monoclinic Cu2Au2Ag in #15, under biaxial strain of +1.5% in the (001) plane | DFT-PBEsol (remark: without LO-TO splitting) | top zone-centre optical mode: 214 1/cm
hexagonal SrIr3B2 in #191, in the unit cell of BaIr3B2 | DFT-HSE06 (remark: without LO-TO splitting) | top zone-centre optical mode: 629 1/cm
monoclinic CsRbAu2Cl2F4 in #8 | DFT-PBEsol (remark: without LO-TO splitting) | top zone-centre optical mode: 582 1/cm
monoclinic ordered K0.4Li0.6I in #12, under +5.4% shear between [001] and [010] | DFT-PBEsol (remark: without LO-TO splitting) | top zone-centre optical mode: 317 1/cm
B1 zinc oxide, uniaxial [001] strain of -1% | rigid-ion Morse (force field) (remark: without LO-TO splitting) | top zone-centre optical mode: 373 1/cm [lab value: ZnO (P63mc): highest zone-centre phonon = 552 cm⁻¹ (the silent B1 mode, at 10 K, by inelastic neutron scattering, on a single crystal)]
rhombohedral Ti3S3Se2Te in #146, in the unit cell of Hf3S3Se2Te | rVV10 (remark: without LO-TO splitting) | top zone-centre optical mode: 287 1/cm
hexagonal SrIrAs in #194 | PET-OMat-S (machine-learned potential) (remark: without LO-TO splitting) | top zone-centre optical mode: 238 1/cm
cubic cobalt mononitride in #216, at 9 GPa | HISS (remark: without LO-TO splitting) | top zone-centre optical mode: 724 1/cm